Compound, Space group, experiment, Theory, Remark, Formation energy [eV atom⁻¹]
Au3BiTe4, #12, -, HSE06, doubtful: it includes the strain energy of another functional's geometry, -0.09
Y4STe5, #12, -, r2SCAN, -, -1.71
Sc2Ag, #139, -, r2SCAN+rVV10, doubtful: it includes the strain energy of another functional's geometry, -0.14
NaScBi2O6, R3, -, WC, -, -1.80
FeAg9Zn2, #123, -, r2SCAN, doubtful: it includes the strain energy of another functional's geometry, 0.12
Ba2SrFeO6, Fm-3m, -, revTPSS, doubtful: it includes the strain energy of another functional's geometry, -2.10
LaLiF4, #123, -, WC, -, -3.63
Cu2CdSnS2Se2, #5, -, HSE06, -, -0.51
NbCuAl, Imma, -, HSE06, doubtful: it includes the strain energy of another functional's geometry, -0.34
MgCd2Te3, #9, -, PET-OMat-S (machine-learned potential), -, -0.60
Ra2SrAl2As4, #12, -, PET-MAD-S 1.6 (machine-learned potential), -, -1.09
LaFeIrSn2, #119, -, MS-PBEl, not the ground state; doubtful: it includes the strain energy of another functional's geometry, -0.39
LiHg2TlTe4, #40, -, PBEsol, -, -0.27
GaAlO3, #10, -, r2SCAN, -, -2.59
CsTlIn2Cl4, P2/m, -, r2SCAN, -, -1.28
LaPt4ZnGa2, #166, -, vdW-DF2, -, -0.75
TaCoIr, Pmm2, -, r2SCAN, -, -0.39
Cd2Zn3Se3Te2, Cm, -, rSCAN, doubtful: it includes the strain energy of another functional's geometry, -0.68
TaSn3S2Se6, P3m1, -, rev-vdW-DF2, -, -0.47
TaV3Ir2Co4, #65, -, BEEF-vdW, doubtful: it includes the strain energy of another functional's geometry, -0.24
PbZn3S2Se2, #25, -, LDA, -, -0.61
CuBC4N4, #215, -, PBEsol, -, 0.26
CoCu, #221, -, PBEsol, -, 0.28
InGaNAs, #6, -, PBEsol, -, -0.02
Ba2Ir3O8, C2/m, -, MACE-MPA-0 (machine-learned potential), -, -1.56
Zn2Ga3AlO8, R-3m, -, PBEsol, -, -2.09
Pd2AuIn4, C2/m, -, PBEsol, -, -0.35
Au2GeSe3, P31m, -, PET-MAD-S 1.6 (machine-learned potential), -, 0.03
In2Ga5Sb7, #160, -, AM05, doubtful: it includes the strain energy of another functional's geometry, -0.12
V2AlC, #160, "V2AlC (P63/mmc): formation enthalpy -188 kJ/mol, or -0.488 eV per atom (give or take 0.037, at 298 K, from a reaction's equilibrium temperature)", PBEsol, -, -0.54
ZrRh2Cu, #139, -, PBEsol, -, -0.53
BaAuAg, #12, -, SevenNet-l3i5 (machine-learned potential), -, -0.53